First-principles data

Task: estimate the SevenNet-0 (machine-learned potential) result for Ag substituting for Pt (next to 8 Al and 2 Cu) in RhPt2CuAl8 in P422 (1 in 4).
Answer: substitution energy E$_{sub}$ 2.81 eV

Q: What does MACE-MPA-0 (machine-learned potential) give for ScNiSn in P$\bar{6}$2m, hexagonal?
A: The average volume per atom is 18.0 Å3/atom.
In experiments on ScNiSn (Pnma), the volume is 18.03 Å³/atom (diffraction).